Calculated properties

formula & space group & case & functional & calculated band gap [eV] & observed \\
\hline
SnPtS$_2$Se$_2$ & C2/m, monoclinic & uniaxially strained by +1.6% along [001] & PBE0 & 1.62 & - \\
GeO & P21/m & - & r2SCAN+rVV10 & 2.25 & - \\
RuSn$_2$ & I4/mcm, tetragonal & - & HISS & 0.00 & - \\
RbKTl$_2$S$_2$ & Pm, monoclinic & - & DD-RSH-CAM & 2.73 & - \\
TiIr$_5$P & P4/mmm, tetragonal & - & PBEsol & 0.00 & - \\
Mg$_3$ZnTe$_4$ & Cm, monoclinic & - & HSE06 & 2.58 & - \\
YTi$_2$Ir$_2$ & Fmmm, orthorhombic & - & r²SCAN & 0.00 & - \\
Sc$_3$In$_2$Ga & P4/mmm, tetragonal & - & LDA & 0.00 & - \\
Ta$_4$NiIr$_7$ & C2/m, monoclinic & (001) in-plane biaxial strain of +2%, no out-of-plane cell relaxation & r2SCAN+rVV10+SOC & 0.00 & - \\
Cu7Al & Fm-3m & on the lattice of Rh7Al & rMS-RPBEl & 0.00 & - \\
Rb$_2$KAu$_3$Bi$_2$ & R$\bar{3}$m, rhombohedral & under 1 GPa pressure & TASK & 1.61 & - \\
LaYTl$_2$TeS$_3$ & Pm, monoclinic & - & HSE06 & 2.07 & - \\
CsGeH$_3$ & R3m, rhombohedral & - & DD-r2SCANH & 3.05 & - \\
delafossite copper aluminum dioxide & R$\bar{3}$m, rhombohedral & - & HISS & 4.42 & - \\
V$_7$Ru & Im$\bar{3}$m, cubic & - & HSE06 & 0.00 & - \\
zinc metavanadate (ZnV$_2$O$_6$) & C2, monoclinic & applied [010]–[001] shear of +5.4% & r²SCAN & 2.96 & unstrained ZnV2O6 (C2/m): band gap 2.09 eV (powder, diffuse reflectance) \\
Hf$_2$BC & Amm2, orthorhombic & - & N12 & 0.00 & - \\
CsKIn$_2$Pb$_2$ & P4mm, tetragonal & applied [100]–[001] shear of +1.12% & r2SCAN+rVV10 & 0.00 & - \\
AgSbS3 & Cmcm & - & mBEEF & 0.37 & - \\
zinc metagermanate (ZnGeO$_3$) & Pmma, orthorhombic & - & LDA & 0.99 & - \\
Co$_3$Al & Fm$\bar{3}$m, cubic & - & r²SCAN & 0.00 & - \\
CuAlSTe & Cc, monoclinic & (001) in-plane biaxial strain of +3%, no out-of-plane cell relaxation & v2-sregTM & 1.35 & - \\
Rb$_2$CaZnF$_6$ & Fm$\bar{3}$m, cubic & - & HSE06 & 7.93 & - \\
SrZn2Bi2 & C2/m & - & HSE12s & 0.00 & - \\
B3 beryllium selenide & - & - & HSE06+D3(BJ) & 3.50 & band gap 4.3 eV (adamantine, 300 K) \\
PbSnSe$_2$ & P4/mmm, tetragonal & biaxial ε$_∥$ = -1.6%, (001) plane & sX-LDA & 0.00 & - \\
δ′-niobium(III) nitride & P6$_3$/mmc, hexagonal & - & HSE06 & 0.00 & NbN (δ, cubic, Fm-3m): band gap 0 eV (a metal, no gap) \\
yttrium oxyselenide (Y$_2$O$_2$Se) & P$\bar{3}$m1, trigonal & uniaxially strained by -2% along [11$\bar{2}$0] & ωB97X & 7.72 & - \\
wurtzite beryllium monoxide & - & ε = +3.6% along [1$\bar{1}$00], all other strain components zero & HSE06 & 9.09 & unstrained BeO (P63mc): band gap 10.4 eV \\
vanadium disilicide (VSi$_2$) & Fm$\bar{3}$m, cubic & - & mBEEF & 0.00 & VSi2 (P6222): band gap 0 eV (a metal, no gap) \\
Sn$_2$TeMoS$_8$ & P3m1, trigonal & - & LDA+SOC & 0.00 & - \\
Hf3ON & R3m & on the lattice of Hf3CN & OFR2 & 0.00 & - \\